[optB86b-vdW] LiH (Fm-3m): G_iso = 42.9 GPa, isotropic Young's modulus = 91.6 GPa, effective isotropic Poisson ratio = 0.0671, c11 = 81.7 GPa, c12 = 12.1 GPa, c13 = 12.1 GPa; vs measured: shear modulus = 35.9 GPa (polycrystal, 298 K, 6Li isotope, ultrasound), Young's modulus = 76 GPa (polycrystal, 298 K, 7Li isotope, ultrasound), Poisson's ratio = 0.106 (isotropic average of measured elastic constants), C11 = 63.6 GPa (single crystal, ultrasonic sound velocity), C12 = 15.4 GPa (single crystal, 298 K, 7Li isotope, adiabatic)
[revPBE] L12 trinickel silicide: G_iso = 99.5 GPa, isotropic Young's modulus = 256 GPa, effective isotropic Poisson ratio = 0.289, c11 = 296 GPa, c12 = 156 GPa, c13 = 156 GPa; vs measured: Young's modulus = 139.3 GPa
[PBE+U] triiron phosphide (Fe₃P) (I4̄, tetragonal): G_iso = 40.0 GPa, isotropic Young's modulus = 104 GPa, effective isotropic Poisson ratio = 0.300, c11 = 120 GPa, c12 = 59.1 GPa, c13 = 57.1 GPa
[AM05] alpha-NiS (P63/mmc): G_iso = 23.4 GPa, isotropic Young's modulus = 66.9 GPa, effective isotropic Poisson ratio = 0.430, c11 = 205 GPa, c12 = 157 GPa, c13 = 114 GPa
[AM05] Rb2CuCl4 (Cmce): G_iso = 7.29 GPa, isotropic Young's modulus = 18.3 GPa, effective isotropic Poisson ratio = 0.258, c11 = 31.4 GPa, c12 = 8.1 GPa, c13 = 8.2 GPa
[RPBE] ZnSO₄·7H₂O (P2₁2₁2₁, orthorhombic): G_iso = 8.56 GPa, isotropic Young's modulus = 21.6 GPa, effective isotropic Poisson ratio = 0.263, c11 = 29.2 GPa, c12 = 13.2 GPa, c13 = 9.3 GPa
[rVV10] La3S4 (I-43d): G_iso = 26.9 GPa, isotropic Young's modulus = 72.2 GPa, effective isotropic Poisson ratio = 0.344, c11 = 112 GPa, c12 = 59.8 GPa, c13 = 59.8 GPa
[DFT (PBE)] 413 MAX phase AlTi₄N₃: G_iso = 151 GPa, isotropic Young's modulus = 361 GPa, effective isotropic Poisson ratio = 0.197, c11 = 405 GPa, c12 = 101 GPa, c13 = 102 GPa; vs measured: shear modulus = 127 GPa (polycrystal, under 1 vol% TiN), Young's modulus = 310 GPa, Poisson's ratio = 0.22
[vdW-DF2] scheelite lutetium lithium fluoride: G_iso = 34.7 GPa, isotropic Young's modulus = 91.5 GPa, effective isotropic Poisson ratio = 0.317, c11 = 126 GPa, c12 = 53.2 GPa, c13 = 60.1 GPa
[rVV10] 312 MAX phase Ti₃GeC₂: G_iso = 123 GPa, isotropic Young's modulus = 298 GPa, effective isotropic Poisson ratio = 0.208, c11 = 340 GPa, c12 = 88.9 GPa, c13 = 89.2 GPa; vs measured: shear modulus = 142 GPa, Young's modulus = 343 GPa (312 MAX phase), Poisson's ratio = 0.196 (polycrystal, 298 K, resonant ultrasound spectroscopy)
[HSE06+D3] bütschliite K₂Ca(CO₃)₂: G_iso = 24.7 GPa, isotropic Young's modulus = 64.6 GPa, effective isotropic Poisson ratio = 0.306, c11 = 135 GPa, c12 = 44.2 GPa, c13 = 33.1 GPa
[B3LYP] LaRu₄P₁₂ (Im3̄, cubic): G_iso = 104 GPa, isotropic Young's modulus = 256 GPa, effective isotropic Poisson ratio = 0.229, c11 = 285 GPa, c12 = 93.8 GPa, c13 = 93.8 GPa
[SCAN] BeAl2O4 (Pnma): G_iso = 166 GPa, isotropic Young's modulus = 404 GPa, effective isotropic Poisson ratio = 0.220, c11 = 452 GPa, c12 = 129 GPa, c13 = 112 GPa; vs measured: shear modulus = 160 GPa (chrysoberyl, single crystal, 298 K, isotropic average), Young's modulus = 446 GPa, Poisson's ratio = 0.3
[r2SCAN+rVV10] cubic mercury(II) telluride (F4̄3m, cubic): G_iso = 13.2 GPa, isotropic Young's modulus = 36.1 GPa, effective isotropic Poisson ratio = 0.361, c11 = 52.8 GPa, c12 = 38.4 GPa, c13 = 38.4 GPa; vs measured: shear modulus = 14.7 GPa, Young's modulus = 39.4 GPa (290 K, Hill average from single-crystal stiffnesses), Poisson's ratio = 0.344 (isotropic average of measured elastic constants), C11 = 54.8 GPa (zincblende, 290 K), C12 = 36.6 GPa (zinc blende, 300 K)
[optB88-vdW] lithium fluoride (LiF): G_iso = 53.3 GPa, isotropic Young's modulus = 128 GPa, effective isotropic Poisson ratio = 0.204, c11 = 127 GPa, c12 = 44.9 GPa, c13 = 44.9 GPa; vs measured: shear modulus = 45 GPa, Young's modulus = 113 GPa (polycrystal, 298 K), Poisson's ratio = 0.214, C11 = 113.55 GPa (NaCl structure, single crystal, 298 K, adiabatic, ultrasonic), C12 = 47.67 GPa (NaCl type, single crystal, 298 K, adiabatic)
[B3LYP] chalcopyrite zinc germanium diarsenide (I4̄2d, tetragonal): G_iso = 41.5 GPa, isotropic Young's modulus = 101 GPa, effective isotropic Poisson ratio = 0.217, c11 = 98.8 GPa, c12 = 39.2 GPa, c13 = 40.4 GPa
[r2SCAN0] dipotassium tetracyanozincate (K₂Zn(CN)₄) (Fd3̄m, cubic): G_iso = 4.52 GPa, isotropic Young's modulus = 12.6 GPa, effective isotropic Poisson ratio = 0.391, c11 = 27.4 GPa, c12 = 15.2 GPa, c13 = 15.2 GPa
[vdW-DF3-opt2] chalcopyrite zinc tin diphosphide (I4̄2d, tetragonal): G_iso = 39.1 GPa, isotropic Young's modulus = 98.5 GPa, effective isotropic Poisson ratio = 0.260, c11 = 102 GPa, c12 = 51.6 GPa, c13 = 51.0 GPa
[SCAN] NaCl-type hafnium(IV) carbide: G_iso = 194 GPa, isotropic Young's modulus = 464 GPa, effective isotropic Poisson ratio = 0.197, c11 = 539 GPa, c12 = 113 GPa, c13 = 113 GPa; vs measured: shear modulus = 179 GPa (ceramic, 298 K, self-bonded sintered compact), Young's modulus = 424 GPa (rock salt), Poisson's ratio = 0.17 (298 K), C11 = 500 GPa, C12 = 114 GPa (B1 NaCl, 298 K)
[vdW-DF-cx] scheelite-type lead tungsten oxide (I4₁/a, tetragonal): G_iso = 26.3 GPa, isotropic Young's modulus = 70.6 GPa, effective isotropic Poisson ratio = 0.341, c11 = 114 GPa, c12 = 71.3 GPa, c13 = 52.2 GPa
[RPBE] Mo (Im-3m): G_iso = 116 GPa, isotropic Young's modulus = 300 GPa, effective isotropic Poisson ratio = 0.300, c11 = 448 GPa, c12 = 152 GPa, c13 = 152 GPa; vs measured: shear modulus = 122 GPa (bcc), Young's modulus = 324 GPa (bcc, 298 K), Poisson's ratio = 0.32, C11 = 455 GPa (single crystal), C12 = 167.6 GPa (single crystal, 300 K, adiabatic)
[revPBE+D3] BaV₆O₁₁ (P6₃/mmc, hexagonal): G_iso = 93.4 GPa, isotropic Young's modulus = 242 GPa, effective isotropic Poisson ratio = 0.294, c11 = 344 GPa, c12 = 155 GPa, c13 = 123 GPa
[DFT-LDA] cobalt triantimonide skutterudite: G_iso = 66.5 GPa, isotropic Young's modulus = 164 GPa, effective isotropic Poisson ratio = 0.234, c11 = 217 GPa, c12 = 46.0 GPa, c13 = 46.0 GPa; vs measured: shear modulus = 57 GPa (skutterudite, 298 K, 95% dense), Young's modulus = 148 GPa (ultrasound and nanoindentation), Poisson's ratio = 0.23 (skutterudite, 298 K, 99% dense)
[optB86b-vdW] caesium silver bismuth chloride double perovskite (Fm3̄m, cubic): G_iso = 10.8 GPa, isotropic Young's modulus = 28.9 GPa, effective isotropic Poisson ratio = 0.338, c11 = 49.9 GPa, c12 = 19.7 GPa, c13 = 19.7 GPa; vs measured: C11 = 42.8 GPa (single crystal, 293 K, Brillouin light scattering), C12 = 21.2 GPa (single crystal, 293 K, Brillouin light scattering)